ordered Mg0.8Zn0.2Se (space group I-4m2, #119) by SCAN+rVV10 -> average volume per atom 25 Å³ per atom
NbIr3 (space group Pm-3m) by HISS -> average volume per atom 14 Å³ per atom [experiment: volume = 14.72 Å³/atom (diffraction)]